{"compound": "MgHgS2", "space_group": "R-3m", "method": "PET-OMAD-S+D3(BJ) (machine-learned potential)", "C44 [GPa]": 16.18, "ν_VRH": 0.293, "longitudinal wave speed c_L in a polycrystal [km s⁻¹]": 3.950, "transverse acoustic velocity v_T in polycrystalline form [km s⁻¹]": 2.135, "θ_D^el [K]": 250.8}
{"compound": "Pb3Si5", "space_group": "R3m", "method": "MACE-MPA-0 (machine-learned potential)", "mean atomic volume [A^3/atom]": 28}
{"compound": "ordered Sn0.1Si0.3Ge0.6", "space_group": "Cm", "method": "r²SCAN-L", "remark": "doubtful: it includes the strain energy of another functional's geometry", "mixing energy relative to SnGe9 and SnSi9 in the Imm2 structure [meV per atom]": 15.22}
{"compound": "Ba3V2O8", "space_group": "R-3m", "system": "at 4 GPa", "method": "AM05", "mean atomic volume [A^3/atom]": 15, "experimental value": "Ba3V2O8 (R-3m) at ambient pressure: volume = 15.88 Å³/atom (diffraction)"}
{"compound": "Pt2RhAuZn2", "space_group": "I4/mmm", "method": "PBEsol", "formation energy [eV per atom]": -0.3}
{"compound": "AgZn2GaSe4", "space_group": "I-42m", "system": "+1.2% uniaxial strain along [110]", "method": "r²SCAN+D4", "mean atomic volume [A^3/atom]": 24}
{"compound": "BaLaPd2Sb2", "space_group": "P-3m1", "method": "PET-MAD-S 1.6 (machine-learned potential)", "remark": "without LO-TO splitting", "highest phonon wavenumber at q = 0 (without LO–TO splitting) [1/cm]": 172}
{"compound": "GaAl5Sb6", "space_group": "P3m1", "method": "r2SCAN", "mass per unit volume [g/cm³]": 4.407, "average nearest-neighbour interatomic distance [Å]": 2.670, "lattice constant a [Å]": 4.364, "c-axis length [Å]": 21.37, "mean distance between the antimony site and the 4 closest atoms [Å]": 2.672}
{"compound": "BaPtP", "space_group": "P-6m2", "method": "PBEsol", "in-plane ρλ product [10⁻¹⁶ Ω m²]": 11.61, "ρλ along the c-axis [10⁻¹⁶ Ω m²]": 90.55}
{"compound": "MgZn2S2Te", "space_group": "Imm2", "system": "-2.4% uniaxial strain along [100]", "method": "HSE06", "computed smallest direct gap [eV]": 2.110}
{"compound": "CuO", "space_group": "F-43m", "system": "-1.2% uniaxial strain along [110]", "method": "HSE06", "density of states within about 0.2 eV of the Fermi energy [states/eV per atom]": 0.824, "average band velocity magnitude at E_F [10⁵ m/s]": 3.962, "ΔE vs. the undeformed cell [meV per atom]": 0.258, "σ (uniaxial, tension positive) [GPa]": -0.329}
{"compound": "ZrRuFePb", "space_group": "F-43m", "method": "HSE06", "longitudinal wave speed c_L in a polycrystal [km s⁻¹]": 5.317, "transverse acoustic velocity v_T in polycrystalline form [km s⁻¹]": 3.032, "θ_D^el [K]": 395.2}